Formula	Symmetry	Method	Result	experimental value
orthorhombic Fe<sub>2</sub>O<sub>4</sub>Zn	#74	Boltzmann equation in r2SCAN+U	relative contribution of phonon coherences to the lattice thermal conductivity at room temperature (BTE, r2SCAN+U) 4.32 %; mean relative phonon linewidth at room temperature (BTE, r2SCAN+U) 2.31 %	-
hexagonal GeNi<sub>2</sub>Zr	#194	r2SCAN meta-GGA	density 8.20 g/cc; formation energy with respect to competing phases 32 meV per atom; cohesion energy 5.36 eV per atom; DOS at E<sub>F</sub> 0.64 per eV per atom	-
Ti4N3	R-3m	r2SCAN meta-GGA	formation energy from the elements -1.75 eV per atom	-
monoclinic MoTe<sub>2</sub>	-	r2SCAN+rVV10	bulk modulus 39 GPa	bulk modulus = 24 GPa (1T' monoclinic, high-pressure XRD equation of state)